{"compound": "rhombohedral Ca4TeSe3", "space_group": "R-3m", "method": "DFT-r2SCAN", "mean atomic volume [A^3/atom]": 27.6}
{"compound": "NbAsP", "space_group": "P-1", "method": "DFT-HSE06", "mean atomic volume [A^3/atom]": 16.9}
{"compound": "tetragonal K2O (potassium oxide)", "space_group": "P42/mnm", "method": "DFT-r2SCAN", "mean atomic volume [A^3/atom]": 25.7, "experiment": "K2O (Fm-3m): volume = 22.22 Å³/atom (diffraction)"}
{"compound": "Mg3Cu2ZnSi2", "space_group": "P3m1", "method": "PET-OMat-S (machine-learned potential)", "mean atomic volume [A^3/atom]": 16.5}
{"compound": "orthorhombic TiWIrAl3", "space_group": "Amm2", "method": "DFT-HSE06", "mean atomic volume [A^3/atom]": 14.8}
{"compound": "cotunnite-type lead bromide", "system": "2 GPa", "method": "DFT-r2SCAN", "mean atomic volume [A^3/atom]": 29.2, "experiment": "PbBr2 (Pnma) at ambient pressure: volume = 30.34 Å³/atom (diffraction)"}
{"compound": "monoclinic GaAl3N4", "space_group": "Cm", "system": "-1% equibiaxial strain in (001)", "method": "DFT-r2SCAN", "mean atomic volume [A^3/atom]": 10.5}
{"compound": "rhombohedral MgHgS2", "space_group": "R-3m", "method": "DFT-r2SCAN", "mean atomic volume [A^3/atom]": 24.1}
{"compound": "RhIn2", "space_group": "Fm-3m", "method": "LAK", "mean atomic volume [A^3/atom]": 22.5}
{"compound": "rock-salt VN", "space_group": "Fm-3m", "method": "DFT-r2SCAN", "mean atomic volume [A^3/atom]": 8.6, "experiment": "volume = 8.77 Å³/atom (diffraction)"}
{"compound": "monoclinic NbNi2", "space_group": "C2/m", "method": "N12", "mean atomic volume [A^3/atom]": 12.7}
{"compound": "tetragonal Mg3Pd2Cu", "space_group": "P4/mmm", "method": "DFT-r2SCAN", "mean atomic volume [A^3/atom]": 15.5}
{"compound": "cubic AlAs (aluminum arsenide)", "space_group": "Pa-3", "method": "DFT-PBEsol", "mean atomic volume [A^3/atom]": 20.9, "experiment": "AlAs (F-43m): volume = 22.67 Å³/atom (diffraction)"}
{"compound": "Zr4Mo4Al3Ga", "space_group": "Amm2", "system": "-2.4% biaxial strain in the (001) plane", "method": "DFT-r2SCAN", "mean atomic volume [A^3/atom]": 17.6}
{"compound": "orthorhombic Mg4ZnS4Te", "space_group": "Imm2", "method": "DFT-PBEsol", "mean atomic volume [A^3/atom]": 23.7}
{"compound": "cubic BaSrMg4", "space_group": "F-43m", "method": "MACE-MPA-0 (machine-learned potential)", "mean atomic volume [A^3/atom]": 32.8}
{"compound": "tetragonal CuSiP2", "space_group": "P-4m2", "method": "revTPSS", "mean atomic volume [A^3/atom]": 17.5}
{"compound": "tetragonal Al3N2P", "space_group": "I-4m2", "method": "HISS", "mean atomic volume [A^3/atom]": 13.0}
{"compound": "triclinic Ba2AlGa3O8", "space_group": "P1", "method": "DFT-r2SCAN", "mean atomic volume [A^3/atom]": 15.5}
{"compound": "CaF2-type cobalt disilicide", "system": "uniaxially strained by -3% along [111]", "method": "CHGNet 0.3.0 (machine-learned potential)", "mean atomic volume [A^3/atom]": 12.8, "experiment": "unstrained CoSi2 (Fm-3m): volume = 12.87 Å³/atom (diffraction)"}
{"compound": "HfAg2", "space_group": "P4/nmm", "system": "at 5 GPa", "method": "DFT-PBEsol", "mean atomic volume [A^3/atom]": 17.7}
{"compound": "monoclinic Hg6S2Te3Se", "space_group": "Cm", "method": "DFT-r2SCAN", "mean atomic volume [A^3/atom]": 31.2}
{"compound": "orthorhombic InAlBi2", "space_group": "Pmmn", "method": "MACE-MPA-0 (machine-learned potential)", "mean atomic volume [A^3/atom]": 28.6}
{"compound": "cubic SrAg5", "space_group": "F-43m", "system": "1.5 GPa", "method": "r²SCAN+D3(BJ)+SOC", "mean atomic volume [A^3/atom]": 19.9, "experiment": "SrAg5 (P6/mmm) at ambient pressure: volume = 21.29 Å³/atom (diffraction)"}